DFT results

As measured, SiC (3C, F-43m) at ambient pressure has a hole mass of 0.45 m_e. 3C-SiC (at 5 GPa) was studied in GFN1-xTB (tight binding), where its harmonic mean of the directional hole effective masses equals 0.728 m₀. CuAu-ordered Ga₀.₅Al₀.₅N was studied in r²SCAN, where its harmonic mean of the directional hole effective masses equals 0.550 m₀. rocksalt CaTe (space group Fm3̄m) (at 1 GPa) was studied in rev-vdW-DF2, where its harmonic mean of the directional hole effective masses equals 0.310 m₀. cubic perovskite CsCdF₃ (space group Pm3̄m) was studied in GGA-PBE (remark: doubtful), where its harmonic mean of the directional hole effective masses equals 0.977 m₀. antifluorite K₂Te (+2% biaxial strain in the (001) plane, other dimensions held) was studied in r²SCAN (remark: doubtful), where its harmonic mean of the directional hole effective masses equals 2.606 m₀. berndtite (SnS₂) (space group P3̄m1) was studied in r²SCAN+D3(BJ), where its harmonic mean of the directional hole effective masses equals 0.877 m₀. Within r²SCAN, tetragonal In₂AlN₃ (space group I4̄m2) is found to have a harmonic mean of the directional hole effective masses of 0.272 m₀. Measurements on unstrained ZnS (P63mc) find a hole mass of 1.4 m_e (along c, top). wurtzite ZnS (-3% biaxial strain in the (11-20) plane) was studied in DFT-LDA, where its harmonic mean of the directional hole effective masses equals 0.432 m₀. tetragonal ordered Sc₀.₅Al₀.₅N (space group P4̄m2) (on the lattice of GaAlN2) was studied in DFT-LDA, where its harmonic mean of the directional hole effective masses equals 1.551 m₀. vacancy-ordered double perovskite Cs₂SnCl₆ (at 1.5 GPa) was studied in GGA-PBEsol (remark: doubtful), where its harmonic mean of the directional hole effective masses equals 1.347 m₀. tetragonal BaO₂ (space group I4/mmm) was studied in GGA-PBEsol, where its harmonic mean of the directional hole effective masses equals 2.676 m₀. rocksalt BaSe was studied in GGA-PBEsol, where its harmonic mean of the directional hole effective masses equals 0.450 m₀. tetragonal rutile SnO₂ (+3% biaxial strain in the (001) plane, other dimensions held) was studied in mBJ, where its harmonic mean of the directional hole effective masses equals 1.909 m₀. Within DFT-LDA, cubic ordered Na₁.₇₅Li₀.₂₅Se (space group P4̄3m) (remark: doubtful) is found to have a harmonic mean of the directional hole effective masses of 0.715 m₀. c-BN (+2% biaxial strain in the (111) plane, other dimensions held) was studied in DFT-LDA, where its harmonic mean of the directional hole effective masses equals 0.564 m₀, its elastic strain energy equals 14.19 meV/atom and its avg. in-plane stress (+ = tension) equals 20.55 GPa. Within DFT-LDA, tetragonal GaBP₂ (space group P4̄m2) (remark: doubtful: the gap is so narrow that the bands may be inverted) is found to have a harmonic mean of the directional hole effective masses of 0.237 m₀. BaAgTeF (space group P4/nmm) was studied in DFT-LDA, where its harmonic mean of the directional hole effective masses equals 0.425 m₀. Within DFT-LDA, rocksalt SrS (+3.6% biaxial strain in the (001) plane, other dimensions held) is found to have a harmonic mean of the directional hole effective masses of 0.508 m₀, an elastic strain energy of 27.47 meV/atom and an avg. in-plane stress (+ = tension) of 4.428 GPa. Within GGA-PBEsol, wurtzite AlN (space group P6₃mc) (-2.25% biaxial strain in the (0001) plane) is found to have a harmonic mean of the directional hole effective masses of 0.856 m₀, an elastic strain energy of 16.04 meV/atom and an avg. in-plane stress (+ = tension) of -11.19 GPa. When CdS (P63mc) is measured, the shear modulus is 15 GPa and the Young's modulus is 45 GPa. When CdS (phase not stated) is measured, the hole mass is 0.81 m_e (1.7 K, cyclotron resonance). zinc-blende CdS (space group F-43m) was studied in GGA-PBE, where its harmonic mean of the directional hole effective masses equals 0.282 m₀, its Voigt–Reuss–Hill shear modulus equals 17.37 GPa, its E_Hill equals 47.03 GPa, its second-order elastic constant C11 equals 66.58 GPa and its second-order elastic constant C12 equals 47.09 GPa. Within r²SCAN, tetragonal PbBrCl (space group P4/nmm) (remark: doubtful) is found to have a harmonic mean of the directional hole effective masses of 0.706 m₀. B3N2As (space group I-4m2) was studied in GLLB-SC, where its harmonic mean of the directional hole effective masses equals 0.398 m₀. Within GGA-PBEsol, delafossite CuScO₂ (space group R3̄m) (remark: doubtful) is found to have a harmonic mean of the directional hole effective masses of 0.901 m₀. tetragonal ordered Mg₀.₅Zn₀.₅O (space group P4̄m2) (+1% biaxial strain in the (100) plane) was studied in GGA-PBEsol, where its harmonic mean of the directional hole effective masses equals 0.797 m₀, its Voigt–Reuss–Hill shear modulus equals 42.84 GPa, its E_Hill equals 115.5 GPa, its elastic strain energy equals 1.281 meV/atom and its avg. in-plane stress (+ = tension) equals 2.135 GPa. Within mBJ, trigonal YScGaN₃ (space group P3m1) (-1.5% biaxial strain in the (0001) plane) is found to have a harmonic mean of the directional hole effective masses of 0.761 m₀. cubic ordered In₀.₇₅Ga₀.₂₅P (space group P4̄3m) was studied in WC, where its harmonic mean of the directional hole effective masses equals 0.162 m₀. tetragonal TiSi₃C₄ (space group P4̄m2) (+1% biaxial strain in the (001) plane) was studied in GGA-PBEsol, where its harmonic mean of the directional hole effective masses equals 0.670 m₀, its Voigt–Reuss–Hill shear modulus equals 98.63 GPa, its E_Hill equals 253.4 GPa, its second-order elastic constant C11 equals 411.5 GPa and its second-order elastic constant C12 equals 41.78 GPa. antifluorite Na2S (space group Fm-3m) (at 8 GPa) was studied in GLLB-SC (remark: doubtful), where its harmonic mean of the directional hole effective masses equals 1.296 m₀. MgZnTe2 (space group P-4m2) (+1% biaxial strain in the (001) plane, other dimensions held) was studied in GGA-PBEsol, where its harmonic mean of the directional hole effective masses equals 0.277 m₀, its elastic strain energy equals 1.592 meV/atom and its avg. in-plane stress (+ = tension) equals 0.876 GPa. trigonal BeCdSSe (space group P3m1) (-2.25% biaxial strain in the (0001) plane, other dimensions held) was studied in GGA-PBEsol, where its harmonic mean of the directional hole effective masses equals 0.331 m₀, its elastic strain energy equals 8.578 meV/atom and its avg. in-plane stress (+ = tension) equals -3.133 GPa. tetragonal ordered Sc₀.₇₅Al₀.₂₅N (space group I4/mmm) (+0.5% biaxial strain in the (001) plane) was studied in GGA-PBEsol (remark: doubtful: the gap is so narrow that the bands may be inverted), where its harmonic mean of the directional hole effective masses equals 0.330 m₀. Within GGA-PBEsol, tetragonal TiSnS₄ (space group I4̄) (on the lattice of ZrSnS4) is found to have a harmonic mean of the directional hole effective masses of 1.004 m₀.